Simulation summary

We ran AM05 on α-V2O5 in Pmmn and found that its unit-cell edge length a is 3.543 angstrom, its unit cell dimension b is 11.389 angstrom and its unit-cell edge length c is 4.920 angstrom. Experiment gives it a = 11.493, b = 3.562, c = 4.369 Å (powder X-ray diffraction, on the paper's own axes).
We ran DFT-r2SCAN on δ-dierbium trisulfide in P2_1/m and found that its unit-cell edge length a is 10.077 angstrom, its unit cell dimension b is 3.975 angstrom, its unit-cell edge length c is 17.489 angstrom and its β is 98.64 deg.
When TeI4 in I41/amd is calculated with r2SCAN-L, the unit-cell edge length a is 17.340 angstrom and the unit-cell edge length c is 12.080 angstrom. Experimentally, TeI4 (I41/amd) has a = 16.12, c = 11.2 Å (tetragonal, X-ray diffraction).
When ThOS in P4/nmm is calculated with AM05, the unit-cell edge length a is 3.939 angstrom and the unit-cell edge length c is 6.708 angstrom. When it is measured, a = 3.963, c = 6.746 Å (PbFCl type).
We ran r2SCAN0 on triclinic strontium lithium aluminum nitride in P-1 and found that its unit-cell edge length a is 5.807 angstrom, its unit cell dimension b is 7.434 angstrom, its unit-cell edge length c is 9.866 angstrom, its unit cell angle ∠(b, c) is 83.62 deg, its β is 76.83 deg and its angle between the a and b axes is 79.59 deg.
We ran r2SCAN+rVV10 on pseudo-hollandite Cr5TlSe8 and found that its unit-cell edge length a is 18.800 angstrom, its unit cell dimension b is 3.647 angstrom, its unit-cell edge length c is 8.996 angstrom and its β is 104.94 deg. Experiment gives it a = 18.699, b = 3.594, c = 8.942 Å (diffraction, on the paper's own axes).
When orthorhombic Re2P in Pnma is calculated with vdW-DF3-opt2, the unit-cell edge length a is 5.551 angstrom, the unit cell dimension b is 2.947 angstrom and the unit-cell edge length c is 10.070 angstrom. In the lab, it shows a = 5.54, b = 2.939, c = 10.04 Å (diffraction, on the paper's own axes).
We ran DFT-PBEsol on delta-TaN in Fm-3m and found that its unit-cell edge length a is 4.376 angstrom. Measurements on it find a = 4.336 Å (δ, NaCl type, 298 K).
When trigonal ZrSeS in P3m1 is calculated with r2SCAN+rVV10, the unit-cell edge length a is 3.731 angstrom and the unit-cell edge length c is 6.029 angstrom.
When monoclinic potassium lutetium double tungstate in C2/c is calculated with BEEF-vdW, the unit-cell edge length a is 10.882 angstrom, the unit cell dimension b is 10.354 angstrom, the unit-cell edge length c is 7.684 angstrom and the β is 131.25 deg. When it is measured, a = 10.576, b = 10.214, c = 7.487 Å (single crystal, single-crystal X-ray diffraction, on the paper's own axes).
We ran HSEsol on orthorhombic InSmBa2Se5 in Cmc2_1 and found that its unit-cell edge length a is 4.269 angstrom, its unit cell dimension b is 18.792 angstrom and its unit-cell edge length c is 13.236 angstrom. Experimentally, it has a = 4.287, b = 18.805, c = 13.25 Å (153 K, diffraction, on the paper's own axes).
When CdYb2S4 thiospinel is calculated with PBE+D3, the unit-cell edge length a is 11.057 angstrom. In experiments on CdYb2S4 (Fd-3m), a = 11.068 Å (spinel).
When tetragonal AgTlTe2 in I-4m2 is calculated with optB86b-vdW, the unit-cell edge length a is 3.502 angstrom and the unit-cell edge length c is 18.972 angstrom. Measurements on it find a = 3.92, c = 15.22 Å (298 K).
We ran DFT-HSE06 on CrBr3 in R-3 and found that its unit-cell edge length a is 6.404 angstrom and its unit-cell edge length c is 21.108 angstrom. Experiment gives it a = 6.27, c = 18.269 Å (rhombohedral layered, 300 K, hexagonal setting, X-ray powder diffraction).
We ran DFT-r2SCAN on B20 RuGe in P213 and found that its unit-cell edge length a is 4.854 angstrom. In experiments on it, a = 4.85 Å (cubic).
When CaF2-type cobalt disilicide is calculated with HSE06+D3, the unit-cell edge length a is 5.236 angstrom. Measurements on it find a = 5.364 Å (cubic).